{"compound": "alpha-bismuth trioxide", "space_group": "P2_1/c, #14", "method": "PBE", "longitudinal speed of sound [km/s]": 3.01, "transverse speed of sound [km/s]": 1.75, "Debye temperature [K]": 219, "observed": "Debye temperature = 316 K (α)"}
{"compound": "L12 Rh3Hf", "method": "revTPSS", "longitudinal speed of sound [km/s]": 5.61, "transverse speed of sound [km/s]": 3.14, "Debye temperature [K]": 420, "observed": "Debye temperature = 400 K (calorimetric, annealed 3 h at 1700 C)"}
{"compound": "TmNi2B2C", "space_group": "I4/mmm", "method": "BEEF-vdW", "longitudinal speed of sound [km/s]": 5.84, "transverse speed of sound [km/s]": 2.97, "Debye temperature [K]": 442, "observed": "TmNi2B2C (phase not stated): Debye temperature = 320 K (1.5 to 400 K, calorimetric, specific heat)"}
{"compound": "La2O2(SO4)", "space_group": "C2/c", "method": "rev-vdW-DF2", "longitudinal speed of sound [km/s]": 5.50, "transverse speed of sound [km/s]": 2.77, "Debye temperature [K]": 384, "observed": "Debye temperature = 360 K (powder, calorimetric, common value for Y, La and Eu compounds, +/-50 K, heat-pulse calorimetry)"}
{"compound": "zinc-blende aluminum arsenide", "space_group": "F-43m, #216", "method": "r2SCAN+rVV10", "longitudinal speed of sound [km/s]": 6.07, "transverse speed of sound [km/s]": 3.46, "Debye temperature [K]": 401, "observed": "longitudinal speed of sound = 5.7 km/s (approximate, derived from GaAs/AlAs superlattice line frequencies with elastic model, along growth axis, Raman folded acoustic phonons), Debye temperature = 416 K (single crystal)"}
{"compound": "monoclinic copper germanium sulfide", "space_group": "Cc, #9", "method": "OFR2", "longitudinal speed of sound [km/s]": 5.31, "transverse speed of sound [km/s]": 2.77, "Debye temperature [K]": 348, "observed": "longitudinal speed of sound = 5.66 km/s (298 K, ultrasonic), Debye temperature = 254 K (300 K)"}
{"compound": "C-type yttrium(III) oxide", "method": "r2SCAN+rVV10", "longitudinal speed of sound [km/s]": 6.89, "transverse speed of sound [km/s]": 3.61, "Debye temperature [K]": 489, "observed": "longitudinal speed of sound = 6.66 km/s (cubic, polycrystal, 298 K, resonance), transverse speed of sound = 3.67 km/s (polycrystal, 99.99% dense, ultrasonic pulse-echo), Debye temperature = 465 K (cubic, single crystal)"}
{"compound": "PrNi5", "space_group": "P6/mmm", "method": "PBEsol", "longitudinal speed of sound [km/s]": 5.35, "transverse speed of sound [km/s]": 2.81, "Debye temperature [K]": 391, "observed": "Debye temperature = 230 K (hexagonal)"}
{"compound": "AlTi2N MAX phase", "method": "r2SCAN+D3", "longitudinal speed of sound [km/s]": 8.96, "transverse speed of sound [km/s]": 5.54, "Debye temperature [K]": 776, "observed": "longitudinal speed of sound = 8.7 km/s (polycrystal, ultrasonic pulse echo), transverse speed of sound = 5.1 km/s (polycrystal, ultrasonic pulse echo), Debye temperature = 730 K (polycrystal, from elastic constants, ultrasonic pulse echo)"}
{"compound": "AlB2-type TaB2", "space_group": "P6/mmm", "method": "AM05", "longitudinal speed of sound [km/s]": 7.02, "transverse speed of sound [km/s]": 4.19, "Debye temperature [K]": 662, "observed": "Debye temperature = 452 K (calorimetric, low-temperature heat capacity)"}
{"compound": "rock-salt NbC", "space_group": "Fm-3m", "method": "optB88-vdW", "longitudinal speed of sound [km/s]": 8.62, "transverse speed of sound [km/s]": 5.14, "Debye temperature [K]": 750, "observed": "Debye temperature = 761 K (calorimetric, per gram-atom basis, average or preferred value, low-temperature heat capacity)"}
{"compound": "Y3Ga5O12", "space_group": "Ia-3d", "method": "PBE+D3", "longitudinal speed of sound [km/s]": 6.89, "transverse speed of sound [km/s]": 3.79, "Debye temperature [K]": 554, "observed": "Debye temperature = 585 K (garnet, from elastic constants)"}